DFT results

At the GW (G0W0@HSE06) level, β-oxalic acid (C2H2O4) (under an applied pressure of 4 GPa) shows a computed minimum direct band gap of 7.217 eV.
According to evGW0@r2SCAN, Br6Cs2HgSn (R-3, no. 148) has a computed minimum direct band gap of 2.176 eV.
At the HSE06 level, LiNaNb2O6 (Pmm2, no. 25) shows a computed minimum direct band gap of 3.434 eV.
At the PBEsol level, AlBN2 (P3m1) (at 2 GPa) shows a computed minimum direct band gap of 5.055 eV.
At the HSE06 level, LiO (lithium peroxide) (P42/mnm, no. 136) shows a computed minimum direct band gap of 5.905 eV. Experiment gives LiO (P63/mmc) an optical gap of 3.0 eV (powder, 295 K, UV/Vis diffuse reflectance).
At the revM11 level, AuFRb2 (R-3m, no. 166) shows a computed minimum direct band gap of 7.265 eV.
At the HSE06 level, Li2GeSe2Te (Imm2) shows a computed minimum direct band gap of 2.057 eV.
According to HSE06, orthorhombic strontium zirconate (Pnma, no. 62) (+2% biaxial strain parallel to (001)) has a computed minimum direct band gap of 5.177 eV.